Simulation summary

PBEsol run on rhombohedral Ga3AlP4 in #160 finished: density = 3.701 g cm⁻³, avg. NN distance rNN = 2.356 angstrom, a = 3.851 angstrom, lattice constant c = 37.73 angstrom, mean bond length between the P site and its 4 nearest neighbours = 2.358 angstrom
PBE run on tetragonal SrAgOF in #129 finished: density = 5.970 g cm⁻³, avg. NN distance rNN = 2.496 angstrom, a = 3.833 angstrom, lattice constant c = 8.728 angstrom, mean bond length between the Sr site and its 4 nearest neighbours = 2.451 angstrom
PBE run on HfRuPtSi2 in I-4m2 finished: density = 11.28 g cm⁻³, avg. NN distance rNN = 2.476 angstrom, a = 3.968 angstrom, lattice constant c = 9.924 angstrom, mean bond length between the Hf site and its 16 nearest neighbours = 3.103 angstrom
PBEsol run on tetragonal NaYPb2O6 in #123 finished: density = 7.107 g cm⁻³, avg. NN distance rNN = 2.257 angstrom, a = 4.108 angstrom, lattice constant c = 8.616 angstrom, mean bond length between the Pb site and its 6 nearest neighbours = 2.134 angstrom
PBE run on tetragonal Sr2AuGaO4 in #123 finished: density = 6.893 g cm⁻³, avg. NN distance rNN = 2.258 angstrom, a = 4.217 angstrom, lattice constant c = 6.853 angstrom, mean bond length between the Sr site and its 8 nearest neighbours = 2.717 angstrom
PBEsol run on SnWO5 in Pmn21 finished: density = 6.446 g cm⁻³, avg. NN distance rNN = 1.886 angstrom, a = 3.797 angstrom, unit-cell parameter b = 3.859 angstrom, lattice constant c = 13.45 angstrom, average distance from the Sn site to its first coordination shell = 1.933 angstrom
PBE+D3(BJ) run on rhombohedral Ta2Mo2O11 in #166 finished: density = 5.145 g cm⁻³, avg. NN distance rNN = 1.812 angstrom, a = 5.672 angstrom, lattice constant c = 25.36 angstrom, mean bond length between the Ta site and its 6 nearest neighbours = 1.983 angstrom; vs lab value: a = 5.625, c = 25.151 Å (296 K, powder X-ray diffraction)
rev-vdW-DF2 run on trigonal Ga2PI in #156 finished: density = 3.997 g cm⁻³, avg. NN distance rNN = 2.646 angstrom, a = 3.933 angstrom, lattice constant c = 36.88 angstrom, mean bond length between the I site and its 3 nearest neighbours = 2.947 angstrom